rhombohedral VSnO2 (R-3m); r2SCAN; formation energy -1.91 eV/atom
orthorhombic TiCoSi (Pnma), pressure: 4 GPa; r2SCAN; calculated band gap 0.00 eV
YFe4Cu3O12 (Im-3), spins up-up-down-down; PBEsol (remark: doubtful); largest spin moment on one atom 1.402 μB
monoclinic Te4As3PSe2 (Cm); HSE06+D3(BJ); mean electron effective mass 0.11 m_e
CuAu-I-type PtMn, +0.75% [100] uniaxial strain; PBEsol (remark: doubtful: the run may have ended in a false, metastable or unconverged electronic or spin state); lattice constant c 3.680 Å; vs measured: unstrained PtMn (P4/mmm): c = 3.67 Å (powder)
trigonal WMo2Se2Te4 (P3m1); rev-vdW-DF2; formation energy -0.32 eV/atom
tetragonal Sc2HfIn (P4/mmm); PBEsol (remark: without LO-TO splitting); highest zone-center phonon frequency 202 cm-1
MoMn2AlB4 (Pmmm); PBEsol; calculated band gap 0.00 eV
hexagonal ordered GaSe0.75S0.25 (P63mc), +2.4% [1-100] uniaxial strain; EV93; hole mass (harmonic mean over directions) 0.398 m_e
wurtzite MgTe (P63mc), -4.5% uniaxial strain along [11-20]; PET-OMat-S+D3(BJ) (machine-learned potential); energy relative to the unstrained cell 7.343 meV/atom; uniaxial stress, positive in tension -1.605 GPa
tetragonal Ti2Mn2Rh2AlGe (P-4m2); PET-OMat-S (machine-learned potential); formation energy -0.64 eV/atom
hexagonal Sc6ZnS2 (P-62m); r2SCAN; density of states within about 0.2 eV of the Fermi level 1.234 states/eV per atom